Calculated properties

Task: estimate the HISS result for hexagonal MoPdGe (P$\bar{6}$2m) (on the lattice of TiPdGe).
Answer: calculated energy band gap 0.00 eV

Task: estimate the HSE12s result for orthorhombic RhCu$_5$ (Cmmm).
Answer: average DOS within approximately ±0.2 eV of the Fermi level 0.259 states/eV per atom, G$_{VRH}$ 46.29 GPa, VRH-averaged elastic modulus E 124.9 GPa, Poisson's ratio (Hill) 0.349, longitudinal sound velocity v$_l$ (polycrystalline) 4.608 km/s and speed of sound (shear waves, polycrystal) 2.218 km/s

Q: What does HSE06 hybrid DFT give for cubic MnPd$_7$ (Fm$\bar{3}$m) (remark: not the ground state)?
A: The ΔE$_f$ is -0.31 eV atom⁻¹.

Q: What does HSE06 hybrid DFT give for rhombohedral SrLa$_2$HfO$_6$ (R3)?
A: The calculated E$_g$^dir is 6.103 eV.

Task: estimate the HSE06 hybrid DFT result for rhombohedral YNiAuZn (R3m) (+2.25% biaxial strain in the (0001) plane, other dimensions held) (remark: without LO-TO splitting).
Answer: top zone-centre optical mode 176 cm-1

Task: estimate the PET-MAD-S 1.6+D3(BJ) (machine-learned potential) result for triclinic CsSnGaF$_6$ (P1) (remark: doubtful: this method may have relaxed the cell to another structure than the given one).
Answer: minimum optical phonon frequency ω$_{min}$ at the Γ point (imaginary modes negative) 35.15 cm-1

Task: estimate the SevenNet-0 (machine-learned potential) result for rhombohedral Ca$_2$HgO$_3$ (R$\bar{3}$m) (on the lattice of Cd2HgO3).
Answer: minimum optical phonon frequency ω$_{min}$ at the Γ point (imaginary modes negative) 81.86 cm-1

Task: estimate the vdW-DF2 result for 1T-PtSe2 (P-3m1) (+0.5% uniaxial strain along [11-20]).
Answer: average DOS within approximately ±0.2 eV of the Fermi level 0.099 states/eV per atom, ΔE vs. the undeformed cell 0.233 meV per atom and applied uniaxial stress (σ > 0 for tension) 0.401 GPa

Q: What does r2SCAN meta-GGA give for tetragonal BaCaSbF (P4/nmm)?
A: The electron band mass is 0.74 m_e.

Task: estimate the MS-PBEl result for TiNiAs (P63/mmc) (on the lattice of HfNiAs).
Answer: average DOS within approximately ±0.2 eV of the Fermi level 0.698 states/eV per atom, DOS spin polarization near E$_F$ 5.87 % and maximum site-projected spin moment 0.122 Bohr magnetons

Q: What does HSE06 hybrid DFT give for rhombohedral CdMn$_2$TiO$_6$ (R3) (on the lattice of CdMn2SnO6)?
A: The calculated energy band gap is 2.22 eV.

Q: What does DFT (PBEsol) give for GaAl3AsSb3 (R3m) (+3% uniaxial strain along [1-100])?
A: The atomic volume is 27.8 Å3/atom.

Q: What does rev-vdW-DF2 give for orthorhombic Pt$_2$SeS (Fmmm) (-2.25% uniaxial strain along [100], other dimensions held)?
A: The ΔE vs. the undeformed cell is 5.394 meV per atom and the applied uniaxial stress (σ > 0 for tension) is -3.874 GPa.

Task: estimate the r2SCAN meta-GGA result for monoclinic Cs$_4$AuCuAs$_2$ (C2/m) (+1.5% uniaxial strain along [100], other dimensions held).
Answer: minimum optical phonon frequency ω$_{min}$ at the Γ point (imaginary modes negative) 32.78 cm-1

Task: estimate the HSE06 hybrid DFT result for tetragonal SrCd$_2$Sn$_2$ (I4/mmm).
Answer: calculated energy band gap 0.00 eV

Q: What does DFT (PBEsol) give for hexagonal CaNi$_2$Si (P6$_3$/mmc)?
A: The ΔE$_f$ is -0.56 eV atom⁻¹.

Task: estimate the DFT (PBEsol) result for Ag2ZnTiS4 (I-4).
Answer: m$_h$* (harmonic average over directions) 0.961 m_e, G$_{VRH}$ 14.02 GPa, VRH-averaged elastic modulus E 39.48 GPa, second-order elastic constant C$_{11}$ 86.93 GPa and second-order elastic constant C$_{12}$ 65.91 GPa

Task: estimate the DD-RSH-CAM result for half-Heusler ZrIrSb.
Answer: calculated E$_g$^dir 2.393 eV
Experiment gives it a smallest direct gap of 1.9 eV (powder, diffuse reflectance).

Task: estimate the DFT (PBEsol) result for HfMoSi (P-62m).
Answer: second-order elastic constant C$_{33}$ 262.4 GPa, second-order elastic constant C$_{44}$ 118.0 GPa, Poisson's ratio (Hill) 0.291, longitudinal sound velocity v$_l$ (polycrystalline) 5.578 km/s, speed of sound (shear waves, polycrystal) 3.030 km/s and Debye temperature from elastic constants 398.3 K

Q: What does r2SCAN meta-GGA give for rhombohedral Sn$_7$SSe$_5$Te (R3m) (on the lattice of Ge7SSe5Te)?
A: The average DOS within approximately ±0.4 eV of the Fermi level is 0.167 states/eV per atom.

Q: What does HSE06 hybrid DFT give for BaSrCa2O2S2 (P3m1) (on the lattice of BaSrCd2O2S2)?
A: The calculated E$_g$^dir is 4.746 eV.

Q: What does r2SCAN meta-GGA give for MgCdSSe (P3m1) (-1% biaxial strain in the (0001) plane)?
A: The lattice constant a is 4.131 Å, the c-axis lattice parameter is 6.875 Å, the theoretical density is 4.048 g/cm³, the nearest-neighbor distance averaged over all atoms is 2.521 Å, the minimum first-shell coordination distance d$_{min}$ of Se is 2.575 Å and the maximum distance from Se to its first-shell neighbors is 2.612 Å.

Q: What does r2SCAN meta-GGA give for Hf2ZrSe3Te3 (P31m)?
A: The average DOS within approximately ±0.4 eV of the Fermi level is 0.165 states/eV per atom.

Task: estimate the DFT-LDA result for BaPb2O3 (Immm) (remark: without LO-TO splitting).
Answer: top zone-centre optical mode 320 cm-1